First-principles data

Task: estimate the PET-MAD-S 1.6+D3(BJ) (machine-learned potential) result for HfSSe in P3m1 (P3m1 order with 25% unlike pairs).
Answer: volume 23.7 Å³ per atom

Task: estimate the non-SCC DFTB (tight binding) result for silicon dicarbide in P-3m1, No. 164 (under biaxial strain of +1% in the (0001) plane).
Answer: volume 9.5 Å³ per atom

Task: estimate the EAM (force field) result for palladium.
Answer: volume 14.7 Å³ per atom
Experimentally, it has a volume of 14.75 Å³/atom (diffraction).

Task: estimate the MACE-MPA-0 (machine-learned potential) result for InGaBN3 in Cm, No. 8.
Answer: volume 10.6 Å³ per atom

Task: estimate the PBE+D3(BJ) result for Ga2TeSe in R3m, No. 160.
Answer: volume 27.2 Å³ per atom

Task: estimate the PBEsol result for L21 Ru2FeSn (under biaxial strain of -2.4% in the (001) plane).
Answer: volume 14.2 Å³ per atom
Experiment gives unstrained Ru2FeSn (Fm-3m) a volume of 14.91 Å³/atom (diffraction).

Task: estimate the PBEsol result for W3MoGeSi7 in Cm, No. 8 (under biaxial strain of +1.2% in the (001) plane).
Answer: volume 13.8 Å³ per atom

Q: What does PET-OMAD-S (machine-learned potential) give for In2AlN2Sb in P3m1, No. 156?
A: The volume is 18.2 Å³ per atom.

Task: estimate the PET-OMat-S (machine-learned potential) result for ZnB2CSi in Pmn21 (at 3 GPa) (remark: doubtful: it relaxed to a cell whose proportions differ from the given one's by over 8%).
Answer: volume 12.2 Å³ per atom

Q: What does PBE give for GeSi2 in I-4m2?
A: The volume is 21.4 Å³ per atom.

Q: What does PET-OMat-S (machine-learned potential) give for PtNiAl3 in P3m1, No. 156?
A: The volume is 15.1 Å³ per atom.

Q: What does PBEsol give for PbSi2Ge3 in Cm?
A: The volume is 24.3 Å³ per atom.

Task: estimate the PBEsol result for Pt2MnGa in Fm-3m.
Answer: volume 14.4 Å³ per atom

Task: estimate the GFN1-xTB (tight binding) result for fluorite-type cobalt disilicide in Fm-3m, No. 225 ([111] axis strained uniaxially by +2%).
Answer: volume 13.8 Å³ per atom
In experiments on unstrained CoSi2 (Fm-3m), the volume is 12.87 Å³/atom (diffraction).

Task: estimate the MEAM (force field) result for L12 PtCu3 (pressure: 5 GPa).
Answer: volume 12.4 Å³ per atom

Task: estimate the PET-OMat-S (machine-learned potential) result for CdNiSeTe in Cm, No. 8.
Answer: volume 26.4 Å³ per atom

Task: estimate the r2SCAN+D4 result for MgZn4O5 in C2/m (+0.75% uniaxial strain along [001]).
Answer: volume 9.6 Å³ per atom

Task: estimate the PET-OMAD-S (machine-learned potential) result for Sn3Si in P-4m2, No. 115.
Answer: volume 30.6 Å³ per atom

Q: What does GFN1-xTB (tight binding) give for WTiS4 in Imma, No. 74 (pressure: 15 GPa)?
A: The volume is 14.2 Å³ per atom.

Task: estimate the rev-vdW-DF2 result for germanium monoselenide in P6_3/mmc, No. 194.
Answer: volume 22.9 Å³ per atom
As measured, GeSe (Pnma) has a volume of 22.57 Å³/atom (diffraction).

Q: What does revPBE+D3(BJ) give for LiBSe2 in P3m1, No. 156 (under biaxial strain of +1.5% in the (0001) plane)?
A: The volume is 17.7 Å³ per atom.

Q: What does PBE give for Bi3Sb2Te5 in R-3m, No. 166 (pressure: 6 GPa) (remark: doubtful: it relaxed to a cell whose proportions differ from the given one's by over 8%)?
A: The volume is 30.0 Å³ per atom.

Q: What does EAM (force field) give for Ti2Ta in P3m1, No. 156?
A: The volume is 17.9 Å³ per atom.

Task: estimate the PBEsol result for LaLi2In in Fm-3m, No. 225 (pressure: 0.5 GPa).
Answer: volume 21.5 Å³ per atom

Q: What does WC give for Ta2O5 in Pmmn?
A: The volume is 13.8 Å³ per atom.
Measurements on Ta2O5 (Pmmm) find a volume of 12.73 Å³/atom (diffraction).

Task: estimate the MACE-MPA-0 (machine-learned potential) result for K2La2Ti3O10 in I4/mmm, No. 139 (under biaxial strain of -0.8% in the (110) plane).
Answer: volume 13.4 Å³ per atom

Task: estimate the PET-MAD-S 1.6 (machine-learned potential) result for Al3GaO6 in Cm, No. 8 (under biaxial strain of -1.5% in the (010) plane).
Answer: volume 9.5 Å³ per atom

Q: What does PET-MAD-S 1.6 (machine-learned potential) give for Al2B2N3P in Cm, No. 8?
A: The volume is 9.8 Å³ per atom.

Q: What does optB88-vdW give for Cd4SSe3 in P2/m, No. 10 (pressure: 6 GPa)?
A: The volume is 21.5 Å³ per atom.

Q: What does MACE-MPA-0 (machine-learned potential) give for Ca4Mg7Zn in Amm2, No. 38 (under biaxial strain of -1% in the (001) plane)?
A: The volume is 26.9 Å³ per atom.

Q: What does PBEsol give for Ag2MnSi in Fm-3m, No. 225?
A: The volume is 15.4 Å³ per atom.

Q: What does LAK give for LaIr3 in R-3m, No. 166?
A: The volume is 19.2 Å³ per atom.